Computed values

Calculations on Ti4Si3Ge in Fmmm, orthorhombic with DFT-r2SCAN yield a DOS within ~0.4 eV of E_F of 0.563 states/eV per atom.
As measured, Sb2O4 (phase not stated) has a formation enthalpy of -907.5 kJ/mol (298 K). With PBE+D3(BJ), we obtain for beta-antimony dioxide (remark: doubtful: it includes the strain energy of another functional's geometry) an E_form of -1.37 eV atom⁻¹.
Calculations on Bi4O4I3Br in Pm with DFT-r2SCAN yield an E_form of -1.08 eV atom⁻¹.
Measurements on TiNBr (Pmmn) find a volume of 18.26 Å³/atom (diffraction). With PET-OMat-S+D3(BJ) (machine-learned potential), we obtain for alpha-TiNBr in Pmmn a cell volume per atom of 18.0 Å^3/atom.
With DFT-PBE, we obtain for TiPtSiGe(010) in Pmc2_1, orthorhombic (6.5 Å slab) a work function Φ of 4.75 eV.
Calculations on intermetallic WMo2 in Fmmm, orthorhombic with DFT-PBE yield a DOS within ~0.2 eV of E_F of 0.570 states/eV per atom and a ⟨v_F⟩ of 7.350 10⁵ m/s.
Calculations on the cobalt nickel platinum silicide Co6NiPtSi8 in R3, rhombohedral with GFN1-xTB (tight binding) yield a Hill shear modulus of 55.15 GPa, a Young's modulus (Voigt–Reuss–Hill average) of 147.9 GPa, a second-order elastic constant C11 of 236.1 GPa, a second-order elastic constant C12 of 126.4 GPa, a second-order elastic constant C13 of 122.1 GPa and a second-order elastic constant C33 of 192.3 GPa.
Calculations on the tungsten hafnium selenide WHf3Se8 in Pmm2, orthorhombic with r²SCAN+rVV10 yield a length of lattice vector a of 3.548 Å, a lattice constant b of 13.01 Å and a unit-cell parameter c of 6.219 Å.
With HSE03, we obtain for a (11-20)-oriented surface of indium gallium aluminum phosphide InGaAlP3 in P3m1, trigonal (7.9 Å slab) an EA of 3.97 eV.
With PET-MAD-S 1.6 (machine-learned potential), we obtain for the (11-20) surface of GeSiCSn in R3m (9.4 Å film) a surface energy of 1.21 J/m².
When undoped SiC (4H, P63mc) is measured, the band gap is 3.2 eV (300 K). With PBE+D3, we obtain for a substitutional boron impurity at the silicon site (site 2 of 2) in 4H-carborundum in P6_3mc, hexagonal (1 out of 16) a calculated widest band gap in the vicinity of the Fermi level of 2.180 eV and a calculated highest occupied to lowest unoccupied eigenvalue gap of 0.000 eV.
Calculations on a freestanding sheet of GST-124 in R3m, rhombohedral (1L nanosheet) with DFT-HSE06 (remark: doubtful) yield a VBM depth below vacuum of 4.79 eV.
Calculations on a neutral F interstitial in cotunnite-type CaH2 in Pnma (24-atom cell, Ca-rich) with PW91 (remark: doubtful: it includes the strain energy of another functional's geometry) yield an E_f of -3.02 eV.
With DFT-r2SCAN, we obtain for Te substituting for Sb (site 1 of 2) in In3PSb2 in P3m1 (1 in 8) a length of lattice vector a of 4.514 Å, a unit-cell parameter c of 11.02 Å, a ⟨d⟩ from the doped site to its 4 NNs of 2.926 Å and a change in cell volume per atom of 1.471 %.
With HSEsol, we obtain for Al2AsSb in P3m1, trigonal a calculated band gap E_g of 0.89 eV.
Calculations on CdZnSeTe(11-20) in R3m, rhombohedral (8.6 Å slab) with HSE06@PBE yield an EA of 3.74 eV.
Calculations on the zinc molybdenum nitride Zn3MoN4 in Pmn2_1, orthorhombic with SevenNet-l3i5 (machine-learned potential) yield an E_form of -0.23 eV atom⁻¹.
With DFT-PBEsol, we obtain for Sn substituting for Al (site 3 of 3) in TiTaAl6 in Cmmm (1 in 24) a substitution energy of 0.81 eV.
With DFT-HSE06, we obtain for a neutral aluminum vacancy defect (next to 3 As and 1 P) in Al3PAs2 in Imm2, orthorhombic (supercell of 54 atoms) a calculated widest band gap in the vicinity of the Fermi level of 0.772 eV, a calculated highest occupied to lowest unoccupied eigenvalue gap of 0.657 eV, a total spin moment m_s of the cell of 3 μB and a largest single-site spin moment (m_max) of 0.314 μB.
With DFT-PBEsol, we obtain for the (10-10) surface of AuCuIn2 in P-3m1 (7.3 Å film) a work function Φ of 3.99 eV.
Calculations on a (11-20)-oriented surface of vanadium nickel fluoride VNiF in R3m, rhombohedral (3.9 Å slab) with DFT-PBE yield a surface energy of 1.27 J/m².
With BLYP+D3(BJ), we obtain for a neutral Si-on-In antisite in In2GeSiO7 in Cm (33-atom cell, from the pure elements) (remark: doubtful: it includes the strain energy of another functional's geometry) an E_f of -1.25 eV.
With DFT-PBEsol, we obtain for a film, in (10-10) orientation, of nickel monoarsenide (≈9 Å thick, As → Sb substitution at the outermost As sites) a work function Φ of 4.50 eV.
With DFT (LDA), we obtain for the (10-10) surface of PdNi in R-3m (6.1 Å film) a total magnetic moment per atom of 0.55 μB/atom.